DFT results

rhombohedral U2Al3Si in R-3m | DFT (r2SCAN) | root mean square Fermi velocity 3.83 10⁵ m/s | a-axis plasma energy ħω_p 3.05 eV | b-axis plasma frequency 3.05 eV | intraband plasma frequency for c-axis polarisation 3.24 eV
tetragonal SmCu2Sn2 in P4/nmm | DFT (r2SCAN) (remark: 4f moments left out) | net magnetic moment μ 0.0 μ_B/atom
triclinic Pb15Zr16WO48 in P1 | DFT (r2SCAN) | theoretical density 7.95 g/cc | E_coh per atom 6.13 eV per atom
Hg24Cd8BTe32 in Cm, no spin | r2SCAN+rVV10 | volume 34 Å^3/atom
rock-salt scandium antimonide, spin-unpolarized | r2SCAN+rVV10 | ΔHf -1.1 eV per atom; vs observed: ScSb (Fm-3m): formation enthalpy = -224 kJ/mol, or -1.161 eV/atom (298 K, direct synthesis calorimetry)
trigonal ordered Ga0.5Al0.5N in P3m1 | DFT (r2SCAN) | computed smallest direct band-gap energy Eg,dir 3.39 eV
orthorhombic Mn5Rh6Ga in Cmmm | DFT (r2SCAN) | net magnetic moment μ 0.0 μ_B/atom
monoclinic NaYI4 in P2/c, (010) slab | DFT (r2SCAN) | γ_surf 0.1 J/m^2
KPrSe2 in R-3m | r2SCAN+rVV10 | volume 31 Å^3/atom
PrSnGe in Cmcm, (111) surface | DFT (r2SCAN) | N2 adsorption energy ΔE_ads in the molecular state from r2SCAN -0.34 eV
Sr8Ca18MgO27 in R-3m, (01-12) surface | DFT (r2SCAN) | γ_surf 0.7 J/m^2
monoclinic Ag2HgGeTeS3 in Cm | r2SCAN+rVV10 | elastic shear modulus 15 GPa | Young's modulus 40 GPa